crystal, symmetry, case, method, remark, result, experiment
zinc-blende MgSe, F-43m, "(110) surface, 6.3 Å film", DFT-PBEsol, -, nearest-neighbor distance averaged over all atoms 2.518 Å; z_max − z_min of the slab's atomic positions 4.452 Å; minimum atomic pair distance r_min 2.498 Å, -
CdS3SeZn3, No. 8, -, GLLB-SC, -, hole effective mass (harmonic mean over directions) 0.422 m₀, -
K5Sr2Sb3, Fmmm, "Rb substituting for K (12-fold site), 1 in 15", DFT-PBE, -, a 8.142 Å; b-axis length 8.146 Å; unit cell dimension c 25.89 Å; average distance from the dopant site to its 12 nearest neighbors 3.878 Å; relative change in mean atomic volume 0.360 %, -
tetradymite-type Sb2SeTe2, R-3m, -, HSE06+D3(BJ), "doubtful: the step to a band edge, which was taken from another method's bands, may not hold here", calculated E_gap 0.00 eV, "band gap = 0.34 eV (296 K, optical transmission)"
Ge2InSbTe5, No. 156, "point defect B_Ge (site 1 of 2), 1 in 8", rVV10, -, a 4.302 Å; unit cell dimension c 17.61 Å; average distance from the dopant site to its 3 nearest neighbors 2.226 Å; relative change in mean atomic volume -0.490 %, -
PbSe2Sn, No. 166, -, optB88-vdW, -, V/N 30.0 Å^3/atom, -
C2SiTi, No. 186, "point defect N_C (next to 1 Si and 3 Ti), 1 in 16", DFT-PBEsol, doubtful: it includes the strain energy of another functional's geometry, energy of substitution -2.64 eV, -
NaMgF3, Pnma, "(001) surface, 10.7 Å film", DFT-PBEsol, -, E_vac − E_VBM 7.98 eV, -
AlBaGe, No. 187, "point defect V_Al^0, 24-atom cell", DFT (r2SCAN), -, D(E) averaged from about 0.4 eV below to about 0.4 eV above E_F 0.491 states/eV per atom, -
Hf2S4Se3TeZr2, -, 2D form, DFT-PBEsol, -, nearest-neighbor distance averaged over all atoms 2.582 Å; thickness t measured between outermost atomic centres 3.446 Å; a 3.673 Å; b-axis length 12.79 Å; average distance d_avg from S to the 3 nearest atoms 2.533 Å; average distance d_avg from Te to the 3 nearest atoms 2.904 Å, -
rock-salt ZnO, Fm-3m, "(001) surface, 17.1 Å film", DFT (r2SCAN), doubtful: it includes the strain energy of another functional's geometry, surface energy σ 0.84 J m⁻², -
MoSe4Ti, No. 187, "point defect As_Se (next to 3 Mo), 25% As", PBE+D3(BJ), -, D(E) averaged from about 0.4 eV below to about 0.4 eV above E_F 0.657 states/eV per atom, -